Simulation summary

r2SCAN+D4 predicts that trieuropium tetrasulfide (I4̄3d) has a formation enthalpy of -2.23 eV atom⁻¹. PBE0 predicts that KEuGeS₄ (P2₁) has a formation enthalpy of -1.21 eV atom⁻¹. vdW-DF2 predicts that Mg₂GeSe₄ (Pnma) has a formation enthalpy of -0.87 eV atom⁻¹. r2SCAN+U+rVV10 predicts that titanium(III) oxybromide (Pmmn) has a formation enthalpy of -2.44 eV atom⁻¹. RPA predicts that ZrCl4 (P2/c) (on the r2SCAN+rVV10 structure) (remark: from hcp Zr) has a formation enthalpy of -1.99 eV atom⁻¹. In the lab, it shows a formation enthalpy of -2.035 eV/atom (powder, reaction calorimetry). RPBE predicts that Heusler Pd₂ZrIn has a formation enthalpy of -0.67 eV atom⁻¹. HSE06+D3 gives niobium subcarbide (Pnma) a formation enthalpy of -0.66 eV atom⁻¹. Measurements on Nb2C (phase not stated) find a formation enthalpy of -194.97 kJ/mol (298 K). revPBE gives lanthanum nickel dicarbide (Amm2) a formation enthalpy of -0.23 eV atom⁻¹. RPBE predicts that HfAu (P4/nmm) has a formation enthalpy of -0.53 eV atom⁻¹. DFT-LDA gives SrO2 (I4/mmm) a formation enthalpy of -2.26 eV atom⁻¹. In experiments on it, the formation enthalpy is -633.4 kJ/mol (298 K). r2SCAN meta-GGA gives Zn2MoO4(SeO3) (P21) a formation enthalpy of -1.63 eV atom⁻¹. revPBE+D3 gives FeTe₂O₅Br (P2₁/c) (remark: D3 may have made this false) a formation enthalpy of -0.94 eV atom⁻¹. HSE06 hybrid DFT predicts that Zr₂Ag (I4/mmm) has a formation enthalpy of -0.11 eV atom⁻¹. GGA-PBEsol gives magnesium dibromide (P3̄m1) a formation enthalpy of -1.51 eV atom⁻¹. When MgBr2 (P-3m1) is measured, the formation enthalpy is -517 kJ/mol (trigonal). HSEsol gives B2 LuIr a formation enthalpy of -1.02 eV atom⁻¹. As measured, it has a formation enthalpy of -171 kJ/mol (298 K, high temperature calorimetry). RPBE predicts that monoclinic lithium metazirconate (C2/c) has a formation enthalpy of -2.59 eV atom⁻¹. Experiment gives it a formation enthalpy of -1777 kJ/mol (298.15 K, isoperibol solution calorimetry).